Simulation summary

compound	symmetry	case	method	remark	result	expt.
orthorhombic RbO (rubidium oxide)	Immm, no. 71	-	DFT (LDA)	-	mh* (harmonic average over directions) 2.091 m_0	-
orthorhombic V₃B₄ (vanadium boride)	Immm, no. 71	-	hybrid DFT (HSE06)	without LO-TO splitting	highest optical phonon frequency at Γ 935 cm⁻¹	-
rhombohedral NaAlSe₂ (sodium aluminum selenide)	R3m, no. 160	-	r²SCAN-L	-	electron effective mass m* 0.43 m_0	-
trigonal AlSiS₃	P3̄1m, no. 162	-	HISS	-	electron effective mass m* 0.42 m_0	-
monoclinic KRb₂Sc₃Te₆ (potassium rubidium scandium telluride)	Cm, no. 8	-	DFT (LDA)	-	formation energy per atom -1.32 eV atom⁻¹	-
cubic MnPd₂Ga intermetallic	Fm3̄m, no. 225	-	DFT (r2SCAN)	-	density ρ 9.589 g cm⁻³; mean distance to the closest neighbouring atom 2.668 Å; a 6.160 Å; average nearest-neighbor distance at the 8-coordinate Ga site 2.668 Å	a = 6.164 Å (130 K, powder X-ray diffraction)
orthorhombic Y₂HfZrSb₂ (yttrium hafnium zirconium antimonide)	Immm, no. 71	-	DFT (PBEsol)	-	volume per atom 24.2 Å^3/atom	-
hexagonal Lu₃ScB₈ (lutetium scandium boride)	P6/mmm, no. 191	+2% biaxial strain parallel to (112̄0)	vdW-DF-cx	-	near-Fermi-level density of states (DOS, window half-width ≈ 0.4 eV) 0.303 states/eV per atom	-
monoclinic Y₁₀PN	P2/m, no. 10	+3% biaxial strain parallel to (001)	SG4	-	calculated energy band gap 0.00 eV	-
tetragonal InAlP₂ (indium aluminum phosphide)	P4̄m2, no. 115	+3% biaxial strain in (001), no Poisson relaxation	evGW0@PBEsol	-	calculated energy band gap 2.16 eV	Al0.5In0.5P (alloy, F-43m): smallest direct gap = 2.69 eV (film, 5 K)
hexagonal TaNbVN₃ (tantalum niobium vanadium nitride)	P6̄, no. 174	-	DFT (r2SCAN)	-	volume per atom 10.7 Å^3/atom	-
Te2P2Se	R-3m	-	MGGAC	-	mh* (harmonic average over directions) 0.223 m_0	-
tetragonal In₂Ga₃AlAs₆ (indium gallium aluminum arsenide)	P4̄m2, no. 115	-	DFT (LDA)	doubtful: it includes the strain energy of another functional's geometry	formation energy per atom -0.28 eV atom⁻¹	-
CdSnSiO5	C2/c	-	DFT (r2SCAN)	-	electron effective mass m* 0.33 m_0	-
tetragonal MgNiP (magnesium nickel phosphide)	P4/nmm, no. 129	-	PBEsol+DMFT	-	largest local d moment surviving at long times in the paramagnet 0.087 Bohr magnetons; instantaneous d-shell moment (maximum over sites) 0.949 Bohr magnetons; quasiparticle mass enhancement 1.253	-
monoclinic TlSeO₃F	P2₁/m, no. 11	-	hybrid DFT (HSE06)	-	calculated energy band gap 2.59 eV	-